DFT results

Bi₂Y₆O₆Te in #139 was studied in DFT-r2SCAN, where its shear modulus equals 39 GPa and its Young's modulus equals 100 GPa.

Within DFT (LDA), ZrScLaBaO₆ in #12 is found to have a shear modulus of 88 GPa and a Young's modulus of 226 GPa.

Al₂Ca₃Ge₃O₁₂ garnet was studied in DFT-r2SCAN, where its shear modulus equals 94 GPa and its Young's modulus equals 234 GPa.

Within r²SCAN+rVV10, InZnNS in #31 is found to have a shear modulus of 43 GPa and a Young's modulus of 114 GPa.

Within DFT-r2SCAN, SrCs₂GeO₄ in #14 is found to have a shear modulus of 20 GPa and a Young's modulus of 52 GPa.

ordered GeSe₀.₅S₀.₅ in #160 was studied in r²SCAN+rVV10, where its shear modulus equals 27 GPa and its Young's modulus equals 66 GPa.

Within r²SCAN+rVV10, Bi₃Ba₇O₂ in #139 is found to have a shear modulus of 19 GPa and a Young's modulus of 49 GPa.

In experiments on ZnS (P63mc), the shear modulus is 33.3 GPa (single crystal) and the Young's modulus is 87.3 GPa (single crystal). Within r²SCAN+rVV10, wurtzite ZnS in P63mc is found to have a shear modulus of 35 GPa and a Young's modulus of 91 GPa.

Within DFT-r2SCAN, AlCdSiAs₃ in #4 is found to have a shear modulus of 37 GPa and a Young's modulus of 94 GPa.

Within DFT-r2SCAN, CdIr2Te4 in Fd-3m is found to have a shear modulus of 34 GPa and a Young's modulus of 90 GPa.

Within DFT-r2SCAN, AuBa in #63 is found to have a shear modulus of 12 GPa and a Young's modulus of 33 GPa.

AlBeMgAgTe₄ in #82 was studied in r²SCAN+rVV10, where its shear modulus equals 20 GPa and its Young's modulus equals 52 GPa.

Zn₂TiLi in #225 was studied in DFT-PBEsol, where its shear modulus equals 44 GPa and its Young's modulus equals 111 GPa.

Within DFT-r2SCAN, CdSbAs in I212121 is found to have a shear modulus of 20 GPa and a Young's modulus of 50 GPa.

Within r²SCAN+rVV10, ordered GeSe₀.₇₅S₀.₂₅ in #160 is found to have a shear modulus of 22 GPa and a Young's modulus of 54 GPa.

OsSb₃ in #204 was studied in DFT-PBEsol, where its shear modulus equals 34 GPa and its Young's modulus equals 92 GPa.

Within DFT-r2SCAN, NdLaCa₂O₄ in #74 is found to have a shear modulus of 71 GPa and a Young's modulus of 179 GPa.

CoHoSb in #216 was studied in DFT-r2SCAN, where its shear modulus equals 54 GPa and its Young's modulus equals 134 GPa.

Within r²SCAN+rVV10, Cu2CdP8 in P1 is found to have a shear modulus of 41 GPa and a Young's modulus of 105 GPa.

Cu₂CeCaO₄ in #12 was studied in r²SCAN+U, where its shear modulus equals 30 GPa and its Young's modulus equals 81 GPa.

Within DFT-r2SCAN, Sn₂PtO₆ in #136 is found to have a shear modulus of 95 GPa and a Young's modulus of 250 GPa.

Within r²SCAN+rVV10, SnMg₂S₂Cl₄ in #164 is found to have a shear modulus of 17 GPa and a Young's modulus of 41 GPa.

ZrBa₆O₈ in #225 was studied in DFT-r2SCAN, where its shear modulus equals 41 GPa and its Young's modulus equals 106 GPa.

As measured, W (Im-3m) has a shear modulus of 150 GPa (approximate) and a Young's modulus of 400 GPa (wire). wolfram was studied in DFT-r2SCAN, where its shear modulus equals 162 GPa and its Young's modulus equals 416 GPa.